Tersoff (force field) gives ordered Ge$_{0.2}$Si$_{0.8}$ (R3m, #160) (uniaxial strain ε = +2% along [0001]) a mean atomic volume of 20.8 Å³/atom.
DFT-LDA predicts that GeBi$_{3}$SbTe$_{7}$ (P3m1, #156) (uniaxial strain ε = +2.4% along [11-20]) has a calculated energy gap of 0.20 eV.
GGA-PBE gives ordered Hf$_{0.5}$Ti$_{0.5}$O$_{2}$ (I4$_{1}$/amd, #141) a mean atomic volume of 12.3 Å³/atom.
MACE-MPA-0 (machine-learned potential) gives Ga$_{2}$NP (P-6m2, #187) (remark: doubtful: it includes the strain energy of another functional's geometry) a formation energy from the elements of 0.28 eV atom⁻¹.
MACE-MPA-0 (machine-learned potential) predicts that Ni7Au (Fm-3m) (on the lattice of CuNi7) has a longitudinal sound speed in the polycrystalline material of 6.152 km s⁻¹, a S-wave velocity of the polycrystalline material of 3.086 km s⁻¹ and a θ$_{D}$ from elastic constants of 463.1 K.
r²SCAN gives ZnScAlO$_{4}$ (Imma, #74) (at the lattice parameters of ZnGaAlO$_{4}$) a θ$_{D}$ from elastic constants of 673.0 K.
SevenNet-l3i5 (machine-learned potential) gives Cu$_{6}$PbGa (Pmm2, #25) a Hill-averaged shear modulus G$_{H}$ of 22.81 GPa and a Young's modulus (Voigt–Reuss–Hill average) of 63.41 GPa.
MACE-MPA-0 (machine-learned potential) gives a nanosheet of VS$_{2}$ (biaxial in-plane strain ε = +2.4%) a strain-induced change in total energy of 8.689 meV/atom and a mean in-plane stress (σ$_{xx}$ + σ$_{yy}$)/2 (negative in compression) of 1.869 N/m.
GGA-PBEsol predicts that Sr$_{2}$Fe$_{2}$OS$_{2}$F$_{2}$ (I4/mmm, #139) (nonmagnetic calculation) (remark: doubtful: it includes the strain energy of another functional's geometry) has a ΔE relative to the FM-initialized calculation of 398.7 meV per Fe atom.
DFT-LDA gives TaTiSi$_{2}$ (Cmmm, #65) (remark: doubtful) an average v$_{F}$ of 4.627 10⁵ m/s.
PET-OMAD-S (machine-learned potential) predicts that GeSi$_{5}$ (P3m1, #156) (ε$_{biax}$ = +2% in the (0001) plane) has a strain-induced change in total energy of 9.430 meV/atom and an average in-plane stress (tensile positive) of 3.653 GPa.
RPBE gives WC (P6$_{3}$mc, #186) (at the lattice parameters of WN) (remark: doubtful) an electronic DOS in a window of about ±0.2 eV centered on the Fermi energy of 0.235 states/eV per atom and an average v$_{F}$ of 3.670 10⁵ m/s.
PET-OMat-S (machine-learned potential) gives Co$_{2}$B (I4/mcm, #140) ((001)-plane biaxial strain: +3%, cell clamped out of plane) a strain-induced change in total energy of 27.36 meV/atom and an average in-plane stress (tensile positive) of 15.70 GPa.
GGA-PBEsol gives hcp Sr an a-axis lattice constant of 4.179 Å, a c of 6.916 Å, a ρ$_{calc}$ of 2.781 g cm⁻³ and an average nearest-neighbor distance of 4.179 Å. In the lab, Sr (P63/mmc) shows a = 4.28, c = 7.05 Å (β, hcp, high-temperature phase, stable above 486 K) and a density of 2.55 g/cm³ (hcp, 521 K, X-ray).
GGA-PBEsol gives BaCuAlH6 (F-43m) an a-axis lattice constant of 7.429 Å, a ρ$_{calc}$ of 3.789 g cm⁻³ and an average nearest-neighbor distance of 1.932 Å.
WC gives Li2Mg (Fd-3m) an electronic DOS in a window of about ±0.2 eV centered on the Fermi energy of 0.520 states/eV per atom.
PET-MAD-S 1.6 (machine-learned potential) predicts that KSn3P3 (Pnma) (-3.6% uniaxial strain along [010]) has a strain-induced change in total energy of 8.949 meV/atom and an applied uniaxial stress (σ > 0 for tension) of -2.797 GPa.
r²SCAN predicts that Sr$_{2}$InPO$_{6}$ (P4/mmm, #123) has a mean atomic volume of 12.3 Å³/atom.
GGA-PBEsol predicts that CoMnP (P-62m, #189) (uniaxial strain ε = -0.75% along [1-100]) has a magnetic moment per atom of 0.97 Bohr magnetons per atom. In the lab, unstrained CoMnP (Pnma) shows a saturation moment per atom of 1.01 μB (powder, magnetization).
revTPSS gives HfZrVN$_{3}$ (P3m1, #156) ((0001)-plane biaxial strain: -2.4%, cell clamped out of plane) (remark: doubtful) an electronic DOS in a window of about ±0.2 eV centered on the Fermi energy of 0.463 states/eV per atom.
DFT-LDA predicts that MgZn$_{2}$O$_{3}$ (Cm, #8) (ε$_{biax}$ = -1.5% in the (001) plane) has an a-axis lattice constant of 11.45 Å, a lattice constant b of 3.170 Å, a c of 7.672 Å, a ρ$_{calc}$ of 4.991 g cm⁻³, an average nearest-neighbor distance of 1.937 Å and a shortest center-to-vertex distance in the Mg coordination polyhedron of 1.930 Å.
GGA-PBEsol gives a nanosheet of VSe$_{2}$ (biaxial in-plane strain ε = +0.8%) (remark: not the ground state; doubtful) an electronic DOS in a window of about ±0.2 eV centered on the Fermi energy of 0.700 states/eV per atom and a maximum local spin moment of 0.291 Bohr magnetons.
optB86b-vdW predicts that BAlPSb (P3m1, #156) has a formation energy from the elements of -0.09 eV atom⁻¹.
PBE0@PBE predicts that CaBiS$_{2}$F (P4/nmm, #129) (at the lattice parameters of SrBiS$_{2}$F) (remark: doubtful: the k-points may have missed a band edge, or a crossing of bands) has a calculated smallest valence-to-conduction band gap at the same k-point of 1.867 eV.
HSE06@PBE gives γ-Ge$_{3}$N$_{4}$ (Fd-3m, #227) (uniaxial strain ε = +1.5% along [001]) a calculated smallest valence-to-conduction band gap at the same k-point of 3.215 eV.
PET-OMat-S (machine-learned potential) predicts that Hf$_{6}$AlSiC$_{4}$ (P-6m2, #187) has a mean atomic volume of 15.0 Å³/atom.
MACE-MPA-0 (machine-learned potential) gives Fe3CoMn3 (Cm) (-0.5% biaxial strain in the (100) plane) a strain-induced change in total energy of 0.359 meV/atom and an average in-plane stress (tensile positive) of -1.132 GPa.
EAM (force field) gives hcp Ta (P63/mmc) (remark: doubtful: it relaxed to a cell whose proportions differ from the given one's by over 8%; without LO-TO splitting) a highest phonon wavenumber at q = 0 (without LO–TO splitting) of 127 cm^-1.
GGA-PBEsol gives NaAg2Br2I (P3m1) a lowest optical phonon frequency at Γ (imaginary shown as negative) of 33.50 cm^-1.
r²SCAN gives ZrSe$_{2}$ (Fm-3m, #225) (remark: doubtful: it includes the strain energy of another functional's geometry) a total energy with respect to the P42/nmc structure of 68.96 meV/atom.
GFN1-xTB (tight binding) predicts that Pb$_{6}$SSe$_{2}$Te$_{3}$ (C2, #5) has a mean atomic volume of 27.5 Å³/atom.
PET-MAD-S 1.6 (machine-learned potential) gives Ta2AsP (Imm2) a mean atomic volume of 16.5 Å³/atom.